| formula | symmetry | case | experiment | functional | result |
|---|---|---|---|---|---|
| K3GdI6 | P2_1/c, monoclinic | - | - | an estimate of Ce³⁺'s light (r²SCAN+U ΔSCF and a learned potential's force constants, scaled to measurement) | estimated Ce³⁺ 5d–4f photoluminescence (PL) energy 3.09 eV |
| Co | Fm-3m | - | mean surface energy 2.282 J/m² (high temperature, near melting point) | DFT-r2SCAN | weighted surface energy γ̄ (Wulff shape) 2.489 J m⁻²; fraction of the Wulff shape covered by the predominant {hkl} family 49 %; flatness of the Wulff construction 1; elongation of the equilibrium crystal habit 1; sphericity Ψ of the equilibrium particle shape 0.94; formation energy E_f of 5 nm NPs 0.214 eV/atom |
| CrB-type MoB | - | - | - | DFT-r2SCAN | elongation of the equilibrium crystal habit 1.01; flatness of the Wulff construction 1.05; fraction of the Wulff shape covered by the predominant {hkl} family 58 %; weighted surface energy γ̄ (Wulff shape) 2.74 J m⁻²; formation energy E_f of 5 nm NPs -0.282 eV/atom; sphericity Ψ of the equilibrium particle shape 0.92 |
| PbTb5Te4 | I4/m, tetragonal | - | - | r²SCAN+rVV10 | shear modulus G 34 GPa; Young's modulus 88 GPa |
| Ti6IrZn | Pm-3 | (210) surface | - | DFT-r2SCAN | work function 3.96 eV |
| Ca3InO | Pm-3m, cubic | - | - | DFT-r2SCAN | heat of formation -1.57 eV/atom |
| Ti3VC4 (201) surface | Cmmm, orthorhombic | - | - | DFT-r2SCAN | work function 4.15 eV |
| ordered Mg0.2Hg0.4Cd0.4Te (001) surface | I-4m2, tetragonal | - | - | r²SCAN+rVV10 | depth of the conduction band minimum below the vacuum level in semilocal DFT 4.49 eV; ionization potential (semilocal DFT) 5.16 eV |
| CuCd2GaTe4 | I-4 | - | - | DFT-HSE06 | computed Eg 1.32 eV |
| Ba3(BO3)(PO4) | P63mc | - | - | DFT-r2SCAN | mean atomic volume 16.2 Å^3/atom |
| SrSn3Se4 | R-3m, rhombohedral | - | - | DFT-HSE06 | computed Eg 0.45 eV |
| Y3InO6 (111) surface | Ia-3, cubic | - | - | r²SCAN+rVV10 | ionization potential (semilocal DFT) 6.31 eV; depth of the conduction band minimum below the vacuum level in semilocal DFT 3.36 eV |
| zincblende CdS | - | C_i center | - | DFT-r2SCAN | interstitial carbon binding energy -5.05 eV; V(host + one C atom) − V(host) 15.9 Å³; change in total cell magnetisation on addition of one carbon atom 2 μB |
| ordered Sr0.25Ca0.75O | Pm-3m, cubic | - | - | r²SCAN0 | heat of formation -3.10 eV/atom |
| Mg5Ag4 | I4/mmm, tetragonal | - | - | DFT-r2SCAN | bulk elastic modulus 65 GPa |
| Y3IrO6 | R-3, rhombohedral | Zn_i center | - | r²SCAN, against HSE06's band edges | donor level below the CBM 2.05 eV; acceptor level above the VBM 1.80 eV; ionisation energy of the defect's deepest level with respect to the closer band edge 1.80 eV |
| Zr8O2N3 | C2/m | (100) surface | - | DFT-r2SCAN | E_surf 1.63 J m⁻² |
| Ba2Ca2P2O | I4/mmm, tetragonal | - | - | DFT-HSE06 | computed Eg 1.14 eV |
| perovskite SrIrO3 | - | neutral V_O center, μ_O at the O-rich limit | - | DFT-r2SCAN | formation energy E_f 3.43 eV |
| In8Se (110) surface | I4/mmm, tetragonal | - | - | DFT-r2SCAN | work function 3.83 eV |
| Ag2C3S3 (110) surface | P-1, triclinic | - | - | DFT-r2SCAN | work function 5.53 eV |
| ZrNi4In | F-43m, cubic | - | - | DFT-r2SCAN | vF (rms) 2.55 10⁵ m/s; ωp (E ∥ a) 3.13 eV; plasma energy along the b direction 3.13 eV; plasma energy along the c direction 3.13 eV |
| Hg3In2Se3S3 (11-20) surface | R3, rhombohedral | - | - | r²SCAN+rVV10 | E_surf 0.35 J m⁻² |
| Li4Pd3Ga | R3m | (11-20) surface | - | DFT-r2SCAN | work function 3.63 eV |